When beta-Li3TaO4 is calculated with PBEsol, the computed E_gap is 4.5 eV. Experiment gives it a smallest direct gap of 4.85 eV (diffuse reflectance).
We ran r²SCAN on CdMg2ZnS4 (#156) and found that its hole effective mass (harmonic mean over directions) is 0.605 m0, its VRH shear modulus G is 21.61 GPa, its aggregate Young's modulus Y (VRH) is 58.21 GPa, its C11 is 92.58 GPa and its C12 is 50.41 GPa.
When C6H6N2OS2 (P21) (at 2 GPa) is calculated with r2SCAN+D3(BJ)-ATM, the computed E_gap is 1.8 eV.
When Co3GeSi (#63) (spins ferromagnetic) is calculated with LDA (remark: doubtful: it includes the strain energy of another functional's geometry), the ΔEf is -0.3 eV per atom.
We ran rVV10 on 1T-NbSe2 (#164) (+2.4% uniaxial strain along [11-20]) and found that its density of electronic states g(E) within roughly 0.2 eV on either side of the Fermi level is 0.675 states/eV per atom, its ⟨vF⟩ is 4.051 10⁵ m/s, its ΔE vs. the undeformed cell is 4.149 meV atom⁻¹ and its tension-positive uniaxial stress is 2.391 GPa.
We ran PBEsol+DMFT on TiV3Cr8 (P-4m2) and found that its computed E_gap is 0.0 eV.
When ZrTa3 (#225) (on the lattice of TiTa3) is calculated with WC, the density of electronic states g(E) within roughly 0.2 eV on either side of the Fermi level is 1.454 states/eV per atom and the ⟨vF⟩ is 5.065 10⁵ m/s.
We ran HSE06 on Ni2CuAl4 (I4/mmm) and found that its ΔEf is -0.2 eV per atom.
We ran vdW-DF on C2H4S2 (#33) (at 3 GPa) and found that its atomic volume is 12 Å3/atom.
When C6H6N2O2S (#2) is calculated with HSE06+D3(BJ) (remark: doubtful), the hole effective mass (harmonic mean over directions) is 4.424 m0.
When Mg2Pt2ZnIn (P-4m2) is calculated with MACE-MPA-0 (machine-learned potential), the C44 is 9.76 GPa, the Poisson's ratio (Hill) is 0.407, the polycrystalline P-wave velocity is 3.320 km s⁻¹, the polycrystalline shear wave velocity is 1.313 km s⁻¹ and the elastic Debye temperature θD is 162.3 K.
When CdSiSbAs (#24) is calculated with HSE06 (remark: doubtful: it includes the strain energy of another functional's geometry), the ΔEf is -0.1 eV per atom.
We ran r2SCAN+D3(BJ) on ZrSn2S4Se2 (#12) (-1.5% biaxial strain in the (001) plane) and found that its atomic volume is 24 Å3/atom.
We ran PBEsol on Nb4Ag (#87) (on the lattice of Mo4Ag) and found that its computed E_gap is 0.0 eV.
When Cr6CSe2 (#12) (on the lattice of Ti6CSe2) is calculated with HSE06 (remark: doubtful), the computed E_gap is 0.0 eV.
When Ba2NbMoO6 (#225) (at 10 GPa) is calculated with r²SCAN (remark: not the ground state), the net magnetization is 0.2 μB/atom.
We ran PBEsol on YTiF6 (#225) (+0.5% biaxial strain in the (110) plane) and found that its density of electronic states g(E) within roughly 0.2 eV on either side of the Fermi level is 0.880 states/eV per atom, its spin polarisation of the electronic states near the Fermi level is 100 %, its largest on-site spin moment is 0.687 Bohr magnetons, its ΔE vs. the undeformed cell is 0.395 meV atom⁻¹ and its mean in-plane stress (negative in compression) is 0.686 GPa.
When orthorhombic-II HfO2 (-1% uniaxial strain along [010]) is calculated with r²SCAN, the lattice parameter along the a axis is 5.532 angstrom, the unit-cell parameter b is 3.267 angstrom, the cell parameter along the c axis is 6.454 angstrom, the density is 11.99 g/cm^3, the mean nearest-neighbour (NN) spacing is 2.128 angstrom and the shortest Hf–X distance (X in the first shell) is 2.110 angstrom. Experiment gives unstrained HfO2 (phase not stated) a density of 10.01 g/cm³.
We ran PBEsol on Cr4Fe (#87) and found that its atomic volume is 11 Å3/atom.
We ran PBEsol on IrCo2CuAl4 (#166) and found that its density of electronic states g(E) within roughly 0.2 eV on either side of the Fermi level is 0.592 states/eV per atom.
We ran vdW-DF2 on Hf3TaAl2C2 (#164) and found that its atomic volume is 17 Å3/atom.
We ran rVV10 on C18H12P4 (#2) and found that its atomic volume is 13 Å3/atom.
When Mg2SeS (#115) is calculated with SevenNet-l3i5 (machine-learned potential), the atomic volume is 25 Å3/atom.
We ran r2SCAN+D3(BJ) on GaAlS3 (Cmc21) (-2.25% biaxial strain in the (010) plane) and found that its ΔE vs. the undeformed cell is 12.89 meV atom⁻¹ and its mean in-plane stress (negative in compression) is -4.755 GPa.